Computed values

| crystal | space group | case | measured | theory | remark | result |
|---|---|---|---|---|---|---|
| Pb2RuTaO6 | No. 123 | (110) in-plane biaxial strain of -1% | - | PET-OMat-S (machine-learned potential) | - | E(ε) − E(0) 2.240 meV per atom; avg. in-plane stress (+ = tension) -2.710 GPa |
| Mg2TiSiN4 | No. 31 | (001) in-plane biaxial strain of +1% | - | HSE06 | - | atomic volume 12 A^3/atom |
| Cu2MnHfS4 | No. 121 | (010) in-plane biaxial strain of +2% | - | LC-ωPBE | - | largest on-site spin moment 4.491 μ_B |
| CaCoCuSi2 | No. 119 | - | - | r²SCAN | doubtful: a missing or small moment may come from starting with too little spin, or none | elastic stiffness c33 181.4 GPa; elastic stiffness c44 73.63 GPa |
| PtNiSi | No. 129 | - | - | TPSS | doubtful: it includes the strain energy of another functional's geometry | E_f -0.7 eV atom⁻¹ |
| C7H9NO6S | No. 2 | - | volume = 9.66 Å³/atom (293 K, diffraction) | rVV10 | - | atomic volume 9 A^3/atom |
| CaRh2O6 | No. 162 | - | - | r²SCAN | - | magnetic moment 0.4 μB/atom |
| Cl | C2/m | - | Cl (Cmce): volume = 27.53 Å³/atom (22 K, diffraction) | PET-MAD-S 1.6+D3(BJ) (machine-learned potential) | - | atomic volume 28 A^3/atom |
| HfAg8 | I4/mmm | - | - | r²SCAN | without LO-TO splitting | highest phonon wavenumber at q = 0 (without LO–TO splitting) 144 cm-1 |
| V2W3O12 | Pbcn | - | - | HLE17 | - | magnetic moment 0.2 μB/atom |
| NbIr2Al | No. 225 | - | - | vdW-DF-C09 | - | atomic volume 15 A^3/atom |
| Ba5Mg6 | P-6m2 | - | - | HSE06 | - | lowest Γ-point phonon frequency excluding acoustic modes (imaginary reported as negative) 38.11 cm-1 |
| LiGaS2 (lithium thiogallate) | No. 122 | - | - | r²SCAN | - | bulk modulus B0 48 GPa |
| PbCd4S3Te2 | No. 139 | - | - | PBEsol | - | density of states N(E) averaged over approximately EF ± 0.2 eV 0.200 states/eV per atom |
| ZrTiSe2H2Br2 | R3m | -2.25% biaxial strain in the (0001) plane | - | LDA | - | calculated E_gap 1.2 eV |
| CoAg5 | No. 123 | - | - | MACE-MPA-0 (machine-learned potential) | - | Voigt–Reuss–Hill shear modulus 31.29 GPa; isotropic Young's modulus in the Voigt–Reuss–Hill (VRH) scheme 84.36 GPa; elastic stiffness c11 157.9 GPa; elastic stiffness c12 46.62 GPa; elastic stiffness c13 79.48 GPa; elastic stiffness c33 108.1 GPa |
| Ca3Ag2AsP3 | No. 8 | - | - | BEEF-vdW | - | atomic volume 22 A^3/atom |
| PbGe2Si3N8 | No. 6 | - | - | HSE06@PBE | - | calculated smallest valence-to-conduction band gap at the same k-point 2.817 eV |
| In2Al2NAs3 | No. 38 | +2.25% [100]/[001] shear strain | - | r²SCAN | - | mean NN distance 2.260 Å; minimum first-shell distance around As 2.443 Å; d_max from As to its first coordination shell 2.669 Å |
| Heusler MnNi2Sb | No. 225 | uniaxial strain ε = +1% along [001] | - | PBEsol | - | theoretical density 9.182 g/cm³; mean NN distance 2.585 Å; minimum first-shell distance around Sb 2.585 Å; d_max from Sb to its first coordination shell 2.585 Å; average Poisson strain -0.515 % |
| Fe3Co3Pt2 | Fmmm | -2.25% biaxial strain in the (010) plane, other dimensions held | - | PBEsol | doubtful | E(ε) − E(0) 20.16 meV per atom |
| LiGeBiTe3 | No. 156 | - | - | PBEsol | doubtful | orientationally averaged electronic relative permittivity εr,∞ 25.35; isotropically averaged refractive index n(λ → ∞) 5.035 |
| Sc2Rh4Zn2B | No. 139 | - | - | HSE06 | doubtful: it includes the strain energy of another functional's geometry | E_f -0.9 eV atom⁻¹ |
| IrSn2 | No. 12 | - | - | r²SCAN | - | theoretical density 11.45 g/cm³; mean NN distance 2.709 Å; a-axis lattice constant 9.420 Å; unit-cell parameter b 3.930 Å; c 7.817 Å; conventional-cell β 120.5 degrees |